Simulation summary

## In4Se5S [Cm], -1.2% strain applied along the [010] axis
HSE06+D3(BJ) results
calculated E_g: 1.13 eV

## LiZnN [F-43m], +0.5% strain applied along the [111] axis
PBEsol results
calculated E_g: 0.66 eV
lab value: unstrained LiZnN (F-43m): band gap 1.91 eV (at an unstated temperature)

## WMoSiGe3 [Cm], -1% strain applied along the [100] axis
PBEsol+DMFT results
calculated E_g: 0.00 eV

## CuGa3As2Te2 [P-4m2]
r2SCAN+rVV10 results
calculated E_g: 0.41 eV

## Mg2SbAsO6 [Cmcm]
DD-PBE0 results
calculated E_g: 5.48 eV

## Au3Pd2In [P-6m2]
HSE06 results
calculated E_g: 0.00 eV

## SrCaZnGa [F-43m]
r2SCAN results
calculated E_g: 0.00 eV

## NaLiAu2F8 [C2/m]
HSE06 results
calculated E_g: 4.52 eV

## Ca4GeTe5 [I4]
HSE06 results
calculated E_g: 2.47 eV

## Hf2MoRu [P4/mmm]
PBEsol+SOC results
calculated E_g: 0.00 eV

## LaAl2In3Te6 [Cm]
HSE06 results
calculated E_g: 0.00 eV

## TiSe2I2 [C2/m]
DSH results
calculated E_g: 2.11 eV

## orthorhombic Cu3AsS4
HSE12s results
calculated E_g: 1.68 eV
lab value: band gap 1.36 eV

## Li7P [Fm-3m]
HSE12 results
calculated E_g: 0.00 eV

## TiZrO4 [Pmc2_1]
r2SCAN results
calculated E_g: 3.18 eV
lab value: TiZrO4 (alloy, Pbcn): band gap 3.65 eV (diffuse reflectance at room temperature)

## La2PtCuC [P4/mmm], keeping the La2CoCuC lattice
PBEsol results
calculated E_g: 0.00 eV

## c-BP, -2% strain applied along the [110] axis
HSE06 results
calculated E_g: 1.78 eV
lab value: unstrained BP (zinc blende, F-43m): band gap 2.0 eV

## SnS [Pnma], -1.2% strain applied along the [001] axis
WC results
calculated E_g: 0.51 eV
lab value: unstrained SnS (Pnma): band gap 1.06 eV (single crystal, 300 K, indirect, XPS and IPES)

## RbAg3Te2 [P-3m1], under biaxial strain of -0.8% in the (0001) plane
LDA results
remark: doubtful: it relaxed to a cell whose proportions differ from the given one's by over 8%
calculated E_g: 1.12 eV

## monoclinic BaBiO3 [C2/m]
HSE12s results
calculated E_g: 1.06 eV

## HfCuPd3Zn [R3m], keeping the HfMn3CuZn lattice
HSE06 results
calculated E_g: 0.00 eV

## Pb6SnS7 [R-3m]
HISS results
calculated E_g: 0.80 eV

## InTi2C [R3m]
r2SCAN results
calculated E_g: 0.00 eV
lab value: InTi2C (P63/mmc): band gap 0 eV (a metal, no gap)

## CsKNb2O6 [R3m]
HSE06 results
calculated E_g: 4.40 eV